Calculated properties

| crystal | space group | system | theory | result | measured |
|---|---|---|---|---|---|
| In2GaAlO6 | P-6m2 | under biaxial strain of -1.5% in the (0001) plane | PBEsol | lattice constant a 3.240 Å; lattice constant c 12.12 Å; density 6.364 g/cm³; mean distance to the nearest neighbour 1.957 Å; shortest distance from Al to its first shell of neighbours 1.871 Å; longest distance from Al to its first shell of neighbours 1.888 Å | - |
| HfNbN2 | P-6m2 | under biaxial strain of +0.5% in the (0001) plane | PBE | lattice constant a 3.068 Å; lattice constant c 5.546 Å; density 10.99 g/cm³; mean distance to the nearest neighbour 2.238 Å; shortest distance from Hf to its first shell of neighbours 2.273 Å; longest distance from Hf to its first shell of neighbours 2.273 Å | - |
| In7AlP7As | Pm | - | r2SCAN | lattice constant a 7.192 Å; lattice constant b 4.152 Å; lattice constant c 13.78 Å; density 4.601 g/cm³; mean distance to the nearest neighbour 2.509 Å; β of the conventional cell 100.0 ° | - |
| GaAlNAs | P3m1 | -1.6% biaxial strain in the (0001) plane | PBEsol | lattice constant a 3.507 Å; lattice constant c 6.037 Å; density 4.793 g/cm³; mean distance to the nearest neighbour 2.050 Å; shortest distance from N to its first shell of neighbours 1.883 Å; longest distance from N to its first shell of neighbours 2.096 Å | - |
| GeSb2S4 | R3m | under biaxial strain of -1.5% in the (0001) plane | rev-vdW-DF2 | lattice constant a 3.805 Å; lattice constant c 38.34 Å; density 4.605 g/cm³; mean distance to the nearest neighbour 2.648 Å; shortest distance from Sb to its first shell of neighbours 2.651 Å; longest distance from Sb to its first shell of neighbours 2.901 Å | - |
| ordered RuGe0.75Si0.25 | R3 | under biaxial strain of -1% in the (0001) plane | PBE | lattice constant a 6.830 Å; lattice constant c 8.381 Å; density 9.568 g/cm³; mean distance to the nearest neighbour 2.444 Å; shortest distance from Si to its first shell of neighbours 2.432 Å; longest distance from Si to its first shell of neighbours 2.446 Å | - |
| Sr2HfTiO6 | Amm2 | -0.8% biaxial strain in the (001) plane | PBEsol | lattice constant a 7.857 Å; lattice constant b 5.650 Å; lattice constant c 5.774 Å; density 6.448 g/cm³; mean distance to the nearest neighbour 2.066 Å; shortest distance from O to its first shell of neighbours 1.857 Å | - |
| In6Cr2SnO8 | Immm | - | PBE+U | lattice constant a 7.310 Å; lattice constant b 7.334 Å; lattice constant c 11.12 Å | - |
| Sc2AlInN4 | Pmm2 | - | PBEsol | lattice constant a 3.138 Å; lattice constant b 4.472 Å; lattice constant c 6.223 Å; density 5.471 g/cm³; mean distance to the nearest neighbour 2.168 Å | - |
| Mo3CrCN3 | Pm | under 1.5 GPa pressure | PBEsol | lattice constant a 5.501 Å; lattice constant b 2.817 Å; lattice constant c 5.573 Å; density 8.677 g/cm³; mean distance to the nearest neighbour 2.099 Å; shortest distance from Mo to its first shell of neighbours 2.092 Å | - |
| AgCu2Al | F-43m | under 1.5 GPa pressure | PBE | lattice constant a 6.059 Å; density 7.823 g/cm³; mean distance to the nearest neighbour 2.624 Å; shortest distance from Al to its first shell of neighbours 2.624 Å; longest distance from Al to its first shell of neighbours 2.624 Å; change in volume -1.313 % | - |
| CuPN2 | I-42d | - | LDA | lattice constant a 4.372 Å; lattice constant c 7.745 Å; density 5.497 g/cm³; mean distance to the nearest neighbour 1.745 Å | a = 4.503, c = 7.616 Å (powder X-ray diffraction) |